Calculated properties

Within GFN1-xTB (tight binding), Co4GeSi3 (R3) is found to have a volume of 11.6 Å³/atom.
Within DFT-PBE, B2 PdMn (Pm-3m) is found to have a volume of 15.0 Å³/atom. Experiment gives it a volume of 15.63 Å³/atom (diffraction).
Sn8CuAu (C222) (+1% biaxial strain in the (001) plane) was studied in optB88-vdW, where its volume equals 25.8 Å³/atom.
half-Heusler CoZrAs was studied in WC, where its volume equals 16.1 Å³/atom.
rocksalt niobium monocarbide (-1.5% biaxial strain in the (111) plane) was studied in MACE-MPA-0 (machine-learned potential), where its volume equals 11.2 Å³/atom. Measurements on unstrained NbC (Fm-3m) find a volume of 11.16 Å³/atom (diffraction).
Pt3Nb5Si8 (Pm) was studied in DFT-r2SCAN, where its volume equals 15.2 Å³/atom.
Within PET-OMAD-S (machine-learned potential), rock-salt ZnTe (Fm-3m) is found to have a volume of 22.7 Å³/atom. In experiments on ZnTe (F-43m), the volume is 28.22 Å³/atom (diffraction).
VTi3Si2Ge2 (Pmmm) (+0.8% biaxial strain in the (001) plane) was studied in DFT-PBE, where its volume equals 15.2 Å³/atom.
Within DFT-r2SCAN, InAlPSb (Pmm2) (+1.5% biaxial strain in the (010) plane) is found to have a volume of 27.8 Å³/atom.
NbTiGe2 (Amm2) was studied in DFT (LDA), where its volume equals 16.0 Å³/atom.
ZrHf3O8 (Amm2) was studied in PET-OMAD-S (machine-learned potential), where its volume equals 10.9 Å³/atom.
NiW (P4/mmm) was studied in PET-OMat-S (machine-learned potential), where its volume equals 13.4 Å³/atom.
Nb3HfSi4 (Pmmm) (at 8 GPa) was studied in DFT-PBEsol, where its volume equals 15.1 Å³/atom.
ZnMn (Pm-3m) was studied in DFT-r2SCAN (remark: doubtful), where its volume equals 14.4 Å³/atom. As measured, it has a volume of 14.47 Å³/atom (diffraction).
Within SevenNet-l3i5 (machine-learned potential), MoTeBr (F-43m) is found to have a volume of 26.1 Å³/atom.
TiHfN2 (P-6m2) was studied in DFT-r2SCAN, where its volume equals 10.6 Å³/atom.